Volume, by material and method

### CeRuSi (P4/nmm)
| source | value | notes |
|---|---|---|
| DFT (r2SCAN) | 20.4 Å³/atom | calculated |
| DFT (PBE) | 19.99 Å³/atom | calculated |
| DFT (PBEsol) | 19.16 Å³/atom | calculated |
| MACE-MPA-0 (machine-learned potential) | 20.05 Å³/atom | calculated |
| measured | 20.24 Å³/atom | diffraction |

### CaIrO3 (Cmcm)
| source | value | notes |
|---|---|---|
| DFT (LDA) | 10.78 Å³/atom | calculated |
| r2SCAN+rVV10 | 11.18 Å³/atom | calculated |
| DFT (r2SCAN) | 11.3 Å³/atom | calculated |
| PBE0 | 11.26 Å³/atom | calculated |
| DFT (PBEsol) | 11.13 Å³/atom | calculated |
| measured | 11.31 Å³/atom | 293 K, diffraction |
| measured | 11.34 Å³/atom | diffraction |

### Zn4O(AsO4)2 (P21/c)
| source | value | notes |
|---|---|---|
| r2SCAN+rVV10 | 11.77 Å³/atom | calculated |
| r2SCANh | 11.86 Å³/atom | calculated |
| DFT (r2SCAN) | 11.94 Å³/atom | calculated |
| measured | 11.88 Å³/atom | diffraction |
| measured | 11.92 Å³/atom | diffraction |

### Mg2Co12P7 (P-6)
| source | value | notes |
|---|---|---|
| DFT (r2SCAN) | 11.23 Å³/atom | calculated |
| measured | 11.74 Å³/atom | diffraction |